intermetallic Ag2InSn (P4/mmm), +3% biaxial strain in the (001) plane | LAK | DOS within ~0.2 eV of E_F 0.342 states/eV per atom
intermetallic Co4Ni3Cu (Pmmm), -1.5% uniaxial strain along [010] | LDA | DOS within ~0.2 eV of E_F 1.222 states/eV per atom | degree of spin polarisation around E_F -72.50 % | largest atomic spin magnetic moment 1.609 Bohr magnetons | E_strained − E_unstrained 1.605 meV per atom | σ (uniaxial, tension positive) -3.083 GPa
ScGeGaTe4, nanosheet, on the lattice of ScGeSbTe4 | r2SCAN | DOS within ~0.2 eV of E_F 0.308 states/eV per atom
beta-AlNi | PBE | DOS within ~0.2 eV of E_F 0.427 states/eV per atom | mean Fermi velocity ⟨v_F⟩ 6.887 10⁵ m/s
tungsten vanadium oxide (WVO4) (Cmmm) | WC | DOS within ~0.2 eV of E_F 0.499 states/eV per atom | degree of spin polarisation around E_F 33.81 % | largest atomic spin magnetic moment 1.468 Bohr magnetons
copper chromium telluride (CuCrTe2) (P-4m2), +2% uniaxial strain along [100] | LDA | DOS within ~0.2 eV of E_F 0.495 states/eV per atom | degree of spin polarisation around E_F 99.78 % | largest atomic spin magnetic moment 2.887 Bohr magnetons
IrTe2 (C2/m) | PBEsol | DOS within ~0.2 eV of E_F 0.196 states/eV per atom
hcp Ni | PBEsol | DOS within ~0.2 eV of E_F 1.980 states/eV per atom | degree of spin polarisation around E_F -83.04 % | largest atomic spin magnetic moment 0.631 Bohr magnetons; vs expt.: Ni (Fm-3m): ordered moment 0.6 μB (for Ni, reduced to saturation at 0 K)
niobium molybdenum arsenide (NbMoAs2) (P-6m2), +3.6% shear strain between [1-100] and [11-20] | r2SCAN | DOS within ~0.2 eV of E_F 0.642 states/eV per atom
Hg2BiBr (P3m1) | PBE | DOS within ~0.2 eV of E_F 0.399 states/eV per atom | mean Fermi velocity ⟨v_F⟩ 6.108 10⁵ m/s
platinum palladium silicide (PtPdSi2) (Pmc2_1) | PBE | DOS within ~0.2 eV of E_F 0.277 states/eV per atom
tin lead silicide (Sn2PbSi2) (R3m), on the lattice of Sn2GeSi2 | r2SCAN | DOS within ~0.2 eV of E_F 0.101 states/eV per atom